rev-vdW-DF2 predicts that the TiCuAl(11-20) surface (P3m1) (6.9 Å film) has a WF of 3.93 eV. DFT-PBEsol predicts that the (001) surface of MoPt (Pmma) (14.7 Å film) has a WF of 5.23 eV. DFT-PBE predicts that the (110) surface of VCo2Si (Fm-3m) (4.0 Å film) has a WF of 4.66 eV. DFT-PBEsol predicts that the (11-20) surface of AgBiS2 (R-3m) (6.0 Å film) has a WF of 4.49 eV. DFT-PBEsol gives the ZrNbC₂(11-20) surface (R-3m) (4.8 Å film) a WF of 3.72 eV. LDA+SOC gives the B1 niobium carbide(001) surface (11.1 Å film) a WF of 4.06 eV. Experimentally, NbC (Fm-3m) has a work function of 4.02 eV (298 K). DFT-r2SCAN predicts that the CrMoCN(11-20) surface (P3m1) (5.6 Å film) (remark: doubtful) has a WF of 4.18 eV. DFT-PBEsol predicts that an atomically thin sheet of Td-tantalum iridium telluride (1 layer) has a WF of 4.32 eV. DFT-PBE predicts that the (100) surface plane of NbAs₂ (niobium diarsenide) (C2/m) (4.1 Å film) has a WF of 4.97 eV. PBE+D3(BJ) gives a sheet of VSe2 (P-3m1) (2 layers) a WF of 5.00 eV. In the lab, VSe2 (P-3m1) shows a work function of 5 eV (film, 1 layer, 300 K, synchrotron photoemission). RPBE gives a (010) film of HfTiSi2 (about 10 Å thick (on the ordered crystal's own axes), with Zr for the outermost Hf) a WF of 3.31 eV. DFT-PBEsol gives the (100) surface plane of Nd₂CuO₄ (neodymium cuprate) (I4/mmm) (3.9 Å film) a WF of 4.07 eV. DFT-PBEsol gives the Zr₂NbN₃(10-10) surface (P-3m1) (5.5 Å film) a WF of 3.79 eV. DFT (LDA) gives neutral antimony on the selenium site in a sheet of Sb₂Se₂Te (35-atom cell) (remark: doubtful) a WF of 5.42 eV. DFT-PBEsol predicts that the IrCuAl₂(110) surface (P4/mmm) (6.3 Å film) has a WF of 4.83 eV. DFT (LDA) gives the (010) surface of TiCoSi (Pnma) (7.3 Å film) a WF of 4.49 eV. RPBE predicts that a (110)-cut slab of NaBi (about 12 Å thick ({100} on the underlying cubic axes), with Ag for the outermost Na) has a WF of 4.26 eV. DFT (LDA) predicts that the (111) surface plane of Ag (silver) (9.6 Å film) has a WF of 4.84 eV. Experiment gives the (111) surface of Ag (Fm-3m) a work function of 4.56 eV ((111) face). DFT-r2SCAN predicts that the CaGa₂(11-20) surface (P6₃/mmc) (4.5 Å film) (remark: doubtful) has a WF of 3.36 eV. DFT-PBE gives a (100)-cut slab of Ti₂Mo₃ (about 13 Å thick ({211} on the underlying cubic axes)) a WF of 2.76 eV. DFT (LDA) gives the Heusler TiRu₂Al(110) surface (Fm-3m) (17.0 Å film) a WF of 4.90 eV. DFT-PBEsol gives the Ti₃MoSi₂C₆(100) surface (C2) (9.7 Å film) a WF of 3.96 eV. DFT-PBE predicts that the hcp hafnium(11-20) surface (P6₃/mmc) (6.4 Å film) has a WF of 3.15 eV. Measurements on Hf (hcp, P63/mmc) find a work function of 3.9 eV (photoemission). DFT-r2SCAN gives zinc incorporated on the indium sublattice (site 2 of 3) in a sheet of In₅GaS₆ (1 in 15) (remark: doubtful) a WF of 6.20 eV.